DFT results

Within r2SCAN+rVV10, Au2CuF8 (No. 2) is found to have a saturation magnetic polarisation Js of 0.080 T.
Within r2SCAN, Rh9MoV2 (No. 160) is found to have a bandwidth of hyperbolic dispersion of 0.00 eV and a mean imaginary part of the interband dielectric function from 800 to 2500 nm of 62.
Within r2SCAN, IrCo5Fe6 (No. 71) is found to have a Fe 3d PDOS at EF (states/eV/Fe atom) of 0.48, a Co 3d PDOS at EF (states/eV/Co atom) of 0.17 and an Ir 5d PDOS at EF (states/eV/Ir atom) of 0.26.
Within r2SCAN+U, Ti5O9 (No. 1) is found to have a ⟨q_Bader⟩(Ti) of 2.27 e and a ⟨q_Bader⟩(O) of -1.26 e.
Ti3PdS6 (No. 148) was studied in r2SCAN, where its λ_dip (reflectance) equals 470 nm and its R at the reflectance dip equals 31 %.
Within r2SCAN, Al5Ni2Mn (No. 139) is found to have a ΔHf of -0.44 eV/atom.
Within r2SCAN+rVV10, K2MnCr2Te6 (C2/m) is found to have a magnetic moment per atom of 0.82 μ_B/atom.
Al10Fe2Y (No. 63) was studied in r2SCAN, where its Y 4d PDOS at EF (states/eV/Y atom) equals 0.34, its Fe 3d PDOS at EF (states/eV/Fe atom) equals 0.68 and its Al 3p PDOS at EF (states/eV/Al atom) equals 0.14.
Within r2SCAN, Sn2AuPdLa (No. 11) is found to have a 450 nm reflectance of 45 %, a 550 nm reflectance of 51 %, a 633 nm reflectance of 53 % and a 650 nm reflectance of 53 %.
BiCu3O8Se2I (No. 59) was studied in r2SCAN+U+rVV10, where its average volume of bismuth atoms by Bader partitioning equals 18.0 Å^3, its average volume of copper atoms by Bader partitioning equals 10.2 Å^3, its average volume of selenium atoms by Bader partitioning equals 15.8 Å^3, its average volume of iodine atoms by Bader partitioning equals 40.3 Å^3 and its average volume of oxygen atoms by Bader partitioning equals 13.2 Å^3.
Within r2SCAN+rVV10, Ba6As2PCl3 (No. 12) is found to have an average electron effective mass of 0.47 mₑ.
Within r2SCAN+rVV10, Cr4PbSe8 (No. 166) is found to have a DOS(EF) (with SOC) of 0.38 per eV per atom.
SnPb4TeS4 (No. 160) was studied in r2SCAN+rVV10, where its ΔHf equals -0.58 eV/atom.
Within r2SCAN, Sm4GaSbS9 (Aea2) is found to have a first-neighbor distance r(Ga–S) of 2.28 Å, a first-neighbor distance r(Sb–S) of 2.45 Å and a first-neighbor distance r(Sm–S) of 2.74 Å.
Sn2Zr4CN (No. 164) was studied in r2SCAN, where its 2p-projected electron count per C site in the occupied bands equals 3.2, its barycentre of the filled part of the C 2p band referenced to the Fermi energy equals -3.49 eV, its 2p-projected electron count per N site in the occupied bands equals 4.0 and its barycentre of the filled part of the N 2p band referenced to the Fermi energy equals -5.49 eV.
Al3La2Ge2 (No. 12) was studied in r2SCAN, where its single-crystal elastic constant C44 equals 69.0 GPa, its single-crystal elastic constant C55 equals 46.5 GPa, its single-crystal elastic constant C66 equals 46.0 GPa, its single-crystal elastic constant C15 equals 3.9 GPa, its single-crystal elastic constant C25 equals 0.4 GPa and its single-crystal elastic constant C35 equals -3.0 GPa.
Within r2SCAN+rVV10 shifted to the HSE06 gap, PuYRb2Te4 (No. 10) is found to have a refractive index at 589 nm approximately along c* of 2.40, a refractive index along the b axis at 589 nm of 2.66 and a refractive index at 589 nm for light polarized at 4° to a of 2.70.
Zr3GeC (No. 63) was studied in r2SCAN, where its number of electrons outside the atoms per formula unit equals 0.02.
InMg4Ca5 (No. 123) was studied in r2SCAN, where its λ_dip (reflectance) equals 390 nm and its R at the reflectance dip equals 54 %.
Hf3Zr3FeGa2 (P-62m) was studied in r2SCAN, where its Hf 5d PDOS at EF (states/eV/Hf atom) equals 1.06, its Zr 4d PDOS at EF (states/eV/Zr atom) equals 1.32, its Fe 3d PDOS at EF (states/eV/Fe atom) equals 0.86, its Ga 4s PDOS at EF (states/eV/Ga atom) equals 0.023 and its Ga 4p PDOS at EF (states/eV/Ga atom) equals 0.36.
Within r2SCAN, GaCoMg2Ba (No. 123) is found to have a first-neighbor distance r(Co–Ga) of 2.37 Å, a first-neighbor distance r(Mg–Co) of 2.50 Å and a first-neighbor distance r(Ba–Mg) of 3.45 Å.
Within r2SCAN + spin-orbit coupling, SnGe2Se3 (No. 11) is found to have a spin splitting ΔEVB of 0.00 meV, a valence-band spin-splitting coefficient α of 0.00 eV Å, a conduction-band spin splitting Δc of 0.00 meV and a spin-splitting coefficient αCB of 0.00 eV Å.
C14H20MnN2O10 (No. 2) was studied in r2SCAN+rVV10, where its Pugh's ductility index (B/G) equals 2.27, its longitudinal wave speed cL equals 4.41 km s⁻¹, its speed of sound (transverse waves) equals 2.32 km s⁻¹, its mean acoustic wave velocity equals 2.59 km s⁻¹, its θ_Debye equals 376 K and its κ_min equals 1.2 W/(m·K).
In experiments on ZnCu2Sr2O2S2 (I4/mmm), the band gap is 2.7 eV. ZnCu2Sr2O2S2 (No. 139) was studied in HSE06, where its calculated smallest direct band-gap energy Eg,dir equals 2.42 eV and its calculated SOC-corrected band gap equals 2.28 eV.
MoScO4F (No. 12) was studied in r2SCAN, where its zz component of the Sc electric-field-gradient tensor in its principal axis system equals 1.08 ×10²¹ V/m², its asymmetry parameter of the electric field gradient at Sc equals 0.89, its modulus of the scandium nuclear quadrupole coupling e²Qq/h equals 5.74 MHz, its frequency of the uppermost Sc NQR line equals 1.13 MHz, its zz component of the Mo electric-field-gradient tensor in its principal axis system equals -1.28 ×10²¹ V/m² and its asymmetry parameter of the electric field gradient at Mo equals 0.51.
Within r2SCAN, Zn2Pd9Ni (No. 123) is found to have a Ni 3d PDOS at EF (states/eV/Ni atom) of 1.68, a Pd 4d PDOS at EF (states/eV/Pd atom) of 1.06 and a Zn 3d PDOS at EF (states/eV/Zn atom) of 0.009.
Bi3AuNi (No. 12) was studied in r2SCAN, where its DOS(EF) (with SOC) equals 0.39 per eV per atom.
Within r2SCAN, InAuPtLa (No. 216) is found to have a CIE L* of 78, an a* of 11, a CIELAB b* of 21 and a chroma in the CIE L*a*b* colour space of 23.
SrMgBi2 (P4/nmm) was studied in r2SCAN+rVV10, where its CIE L* equals 63, its a* equals -1, its CIELAB b* equals -15 and its chroma in the CIE L*a*b* colour space equals 15.
Within r2SCAN+rVV10, Bi2Ba6NF (No. 225) is found to have a first-neighbor distance r(Ba–N) of 2.66 Å, a first-neighbor distance r(Ba–F) of 2.81 Å and a first-neighbor distance r(Ba–Bi) of 3.87 Å.
AgPdTi (No. 129) was studied in r2SCAN, where its single-crystal elastic constant C11 equals 150 GPa, its single-crystal elastic constant C12 equals 126 GPa, its single-crystal elastic constant C13 equals 119 GPa, its single-crystal elastic constant C33 equals 140 GPa, its single-crystal elastic constant C44 equals 77.6 GPa and its single-crystal elastic constant C66 equals 75.1 GPa.
V2CuO6 (No. 2) was studied in r2SCAN, where its G equals 30.0 GPa, its Young's modulus E equals 72.8 GPa, its negative ratio of transverse to axial strain equals 0.21, its density equals 3.93 g/cm^3, its bulk modulus under hydrostatic loading equals 13.7 GPa and its universal anisotropy factor AU equals 11.